We ran LDA on silicon diselenide (SiSe$_{2}$) in C2/c (remark: doubtful: it relaxed to a cell whose proportions differ from the given one's by over 8%) and found that its mean atomic volume is 26.0 A^3/atom. In the lab, SiSe2 (Ibam) shows a volume of 28.25 Å³/atom (diffraction).
When Ru$_{4}$GeSi$_{3}$ in R3 (at a pressure of 4 GPa) is calculated with PBEsol, the mean atomic volume is 13.0 A^3/atom.
When LaSeO$_{3}$F in P2$_{1}$/m is calculated with r2SCAN+D4, the mean atomic volume is 19.1 A^3/atom.
When Nb$_{4}$W$_{2}$Mo$_{3}$ in P$\bar{3}$m1 is calculated with PBEsol, the mean atomic volume is 16.3 A^3/atom.
When NiCu2 in P-3m1 is calculated with MEAM (force field), the mean atomic volume is 11.5 A^3/atom.
When TiCu$_{2}$Al in P2/m is calculated with r2SCAN, the mean atomic volume is 13.9 A^3/atom. In experiments on TiCu2Al (Fm-3m), the volume is 13.66 Å³/atom (diffraction).
We ran PBEsol on Cu$_{2}$MnSnOSe$_{3}$ in Cm and found that its mean atomic volume is 19.8 A^3/atom.
We ran HSE06+D3(BJ) on Nb2SnS2Se4 in P3m1 and found that its mean atomic volume is 20.7 A^3/atom.
When RbCrS$_{2}$ in R3m is calculated with r2SCAN, the mean atomic volume is 21.7 A^3/atom.
We ran optB88-vdW on Pt2S3Te in P3m1 (+1.5% biaxial strain in the (0001) plane) and found that its mean atomic volume is 20.6 A^3/atom.
We ran PBEsol on ScBiO3 in Cc (+3% biaxial strain in the (001) plane) and found that its mean atomic volume is 14.0 A^3/atom. Experimentally, unstrained ScBiO3 (C2) has a volume of 13.73 Å³/atom (diffraction).
We ran LDA on RbYSeTe in R3m and found that its mean atomic volume is 31.6 A^3/atom.
When Ni$_{5}$SiAs in P4/mmm (+1% strain applied along the [001] axis) is calculated with LDA, the mean atomic volume is 11.2 A^3/atom.
When AgPbIrH$_{6}$ in P3m1 is calculated with PET-OMat-S (machine-learned potential), the mean atomic volume is 11.7 A^3/atom.
When CaInAlCl$_{4}$F$_{2}$ in C2 is calculated with PET-MAD-S 1.6 (machine-learned potential), the mean atomic volume is 24.6 A^3/atom.
When monoclinic hafnia in P2$_{1}$/c (at a pressure of 4 GPa) is calculated with AM05, the mean atomic volume is 11.1 A^3/atom. When HfO2 (P21/c) at ambient pressure is measured, the volume is 11.53 Å³/atom (diffraction).
We ran vdW-DF2 on InAlP$_{2}$ in P$\bar{4}$m2 (+1% (001) biaxial strain) and found that its mean atomic volume is 24.9 A^3/atom.
We ran LDA on Au2In in I4/mcm and found that its mean atomic volume is 19.8 A^3/atom.
When Au10InSn in C2/m is calculated with r2SCAN, the mean atomic volume is 18.3 A^3/atom.
We ran HSE06 on KNaAg$_{2}$Se$_{2}$ in P$\bar{3}$m1 and found that its mean atomic volume is 25.1 A^3/atom.
We ran PBEsol on ZnTlAlSeTe$_{3}$ in P1 and found that its mean atomic volume is 30.1 A^3/atom.
When RbSr3ZnPAs2 in Pmm2 is calculated with PET-OMAD-S (machine-learned potential), the mean atomic volume is 33.8 A^3/atom.
We ran PET-OMAD-S (machine-learned potential) on ZrFeRhGa in F$\bar{4}$3m and found that its mean atomic volume is 14.3 A^3/atom.
We ran r2SCAN on MgCd$_{2}$Se$_{2}$Te in Cm and found that its mean atomic volume is 30.3 A^3/atom.